* HfZrSnS6 (P3m1), +1.5% biaxial strain in the (0001) plane: PBE+D3(BJ) unit-cell edge length a 3.687 Å, lattice constant c 17.15 Å, density 4.779 g/cm3, mean nearest-neighbour distance 2.570 Å, shortest center-to-vertex distance in the Hf coordination polyhedron 2.555 Å, d_max from Hf to its first coordination shell 2.555 Å
* WNb₂ReS₈ (Pmm2), biaxial ε∥ = -2%, (001) plane: r2SCAN+D3(BJ) unit-cell edge length a 3.160 Å, b 11.98 Å, lattice constant c 5.628 Å, density 6.331 g/cm3, mean nearest-neighbour distance 2.403 Å, shortest center-to-vertex distance in the W coordination polyhedron 2.400 Å
* MnTe₂ (Pa3̄): rev-vdW-DF2 unit-cell edge length a 6.599 Å, density 7.168 g/cm3, mean nearest-neighbour distance 2.716 Å, min. NN distance for Mn 2.716 Å; vs expt.: a = 6.95 Å (C2 (pyrite type), diffraction), density 6.15 g/cm³ (from lattice constant)
* InGa3Al2P6 (Pm), +1% uniaxial strain along [010]: DFT (PBE) unit-cell edge length a 5.546 Å, b 3.981 Å, lattice constant c 11.85 Å, density 3.578 g/cm3, mean nearest-neighbour distance 2.397 Å, shortest center-to-vertex distance in the In coordination polyhedron 2.533 Å
* ordered Zr₀.₅Ti₀.₅S₂ (P3̄m1), biaxial ε∥ = +2.4%, (0001) plane: PBE+D3(BJ) unit-cell edge length a 3.593 Å, lattice constant c 11.12 Å, density 3.571 g/cm3, mean nearest-neighbour distance 2.506 Å, shortest center-to-vertex distance in the S coordination polyhedron 2.463 Å, d_max from S to its first coordination shell 2.549 Å
* Pb₃ZrTi₂O₉ (P4mm): DFT (PBEsol) unit-cell edge length a 3.953 Å, lattice constant c 12.59 Å, density 8.036 g/cm3, mean nearest-neighbour distance 2.044 Å, shortest center-to-vertex distance in the Pb coordination polyhedron 2.492 Å, d_max from Pb to its first coordination shell 2.828 Å
* Pd₂Ni₆Ge₇Si (Pm), biaxial ε∥ = -0.5%, (001) plane: r2SCAN meta-GGA unit-cell edge length a 5.411 Å, b 3.431 Å, lattice constant c 11.87 Å, density 8.302 g/cm3, mean nearest-neighbour distance 2.348 Å, shortest center-to-vertex distance in the Ni coordination polyhedron 2.231 Å
* LiNb₂AgO₆ (R32), uniaxially strained by -1% along [0001]: DFT (PBEsol) unit-cell edge length a 5.353 Å, lattice constant c 13.65 Å, density 5.833 g/cm3, mean nearest-neighbour distance 2.022 Å, shortest center-to-vertex distance in the Nb coordination polyhedron 1.979 Å, d_max from Nb to its first coordination shell 1.993 Å
* ordered Mo₀.₂₅W₀.₇₅S₂ (R3m): PBE+D3(BJ) unit-cell edge length a 6.313 Å, lattice constant c 18.07 Å, density 7.221 g/cm3, mean nearest-neighbour distance 2.404 Å, shortest center-to-vertex distance in the S coordination polyhedron 2.403 Å, d_max from S to its first coordination shell 2.410 Å
* TaO₂F (P4/mmm): r2SCAN meta-GGA unit-cell edge length a 3.861 Å, lattice constant c 4.071 Å, density 6.346 g/cm3, mean nearest-neighbour distance 1.957 Å
* cubic Laves phase SrIr₂: DFT (PBEsol) unit-cell edge length a 7.648 Å, density 14.02 g/cm3, mean nearest-neighbour distance 2.859 Å; vs expt.: a = 7.7 Å (C15)
* MnBiTe₃ (C2/m): rev-vdW-DF2 unit-cell edge length a 7.327 Å, b 12.53 Å, lattice constant c 6.830 Å, density 7.179 g/cm3, mean nearest-neighbour distance 2.759 Å, lattice angle β of the conventional cell 107.3 degrees
* K2MgMnF6 (P4/mmm): PBE+U unit-cell edge length a 4.163 Å, lattice constant c 8.307 Å
* Hf₂ZrTiO₈ (Cm), biaxial ε∥ = -2%, (010) plane: r2SCAN meta-GGA unit-cell edge length a 10.82 Å, b 4.007 Å, lattice constant c 7.712 Å, density 6.624 g/cm3, mean nearest-neighbour distance 1.984 Å, shortest center-to-vertex distance in the Ti coordination polyhedron 1.896 Å
* zincite (ZnO), uniaxially strained by +1% along [0001]: DFT (PBE) unit-cell edge length a 3.277 Å, lattice constant c 5.359 Å, density 5.424 g/cm3, mean nearest-neighbour distance 2.005 Å, shortest center-to-vertex distance in the Zn coordination polyhedron 2.005 Å, d_max from Zn to its first coordination shell 2.015 Å; vs expt.: unstrained ZnO (zincite, P63mc): a = 3.25, c = 5.19 Å, density 5.675 g/cm³ (298 K, theoretical, from X-ray diffraction)
* TiSSe, 2D sheet: DFT (PBEsol) unit-cell edge length a 3.407 Å, mean nearest-neighbour distance 2.441 Å, thickness d from the bottommost to the topmost atom 2.975 Å
* Hg2ZnTe3 (Imm2), +2% uniaxial strain along [010]: DFT (PBE) unit-cell edge length a 4.592 Å, b 14.04 Å, lattice constant c 6.423 Å, density 6.814 g/cm3, mean nearest-neighbour distance 2.756 Å, shortest center-to-vertex distance in the Te coordination polyhedron 2.690 Å
* rock salt ErAs: DFT (PBEsol) (remark: not the ground state) unit-cell edge length a 5.719 Å, density 8.600 g/cm3, mean nearest-neighbour distance 2.859 Å; vs expt.: a = 5.75 Å (NaCl type)
* thortveitite (Sc₂Si₂O₇): DFT (PBE) unit-cell edge length a 6.558 Å, b 8.590 Å, lattice constant c 4.737 Å, density 3.295 g/cm3, mean nearest-neighbour distance 1.724 Å, lattice angle β of the conventional cell 102.9 degrees; vs expt.: a = 6.503, b = 8.498, c = 4.682 Å (structure refinement, on the paper's own axes), density 3.39 g/cm³
* ordered CdS₀.₅Se₀.₅ (P4/mmm): DFT (PBEsol) unit-cell edge length a 3.905 Å, lattice constant c 5.529 Å, density 6.613 g/cm3, mean nearest-neighbour distance 2.762 Å, shortest center-to-vertex distance in the Cd coordination polyhedron 2.762 Å, d_max from Cd to its first coordination shell 2.765 Å
* ordered Si₀.₅Ge₀.₅ (R3m), biaxial ε∥ = +0.5%, (112̄0) plane: DFT (PBEsol) unit-cell edge length a 3.934 Å, lattice constant c 38.57 Å, density 3.896 g/cm3, mean nearest-neighbour distance 2.393 Å, shortest center-to-vertex distance in the Ge coordination polyhedron 2.402 Å, d_max from Ge to its first coordination shell 2.462 Å
* TaNb₃C₂N₂ (Pmm2), biaxial ε∥ = +1%, (001) plane: r2SCAN meta-GGA unit-cell edge length a 2.891 Å, b 6.078 Å, lattice constant c 5.160 Å, density 9.371 g/cm3, mean nearest-neighbour distance 2.249 Å, shortest center-to-vertex distance in the Nb coordination polyhedron 2.239 Å
* ordered MoSe₀.₇₅Te₁.₂₅ (Pm), biaxial ε∥ = -1%, (001) plane: rev-vdW-DF2 unit-cell edge length a 5.907 Å, b 3.412 Å, lattice constant c 13.77 Å, density 7.529 g/cm3, mean nearest-neighbour distance 2.618 Å, shortest center-to-vertex distance in the Mo coordination polyhedron 2.538 Å
* V₃Mn₃Sn₂ (Pm), at 7.5 gigapascals: DFT (PBEsol) unit-cell edge length a 5.209 Å, b 4.204 Å, lattice constant c 5.303 Å, density 8.629 g/cm3, mean nearest-neighbour distance 2.403 Å, shortest center-to-vertex distance in the V coordination polyhedron 2.267 Å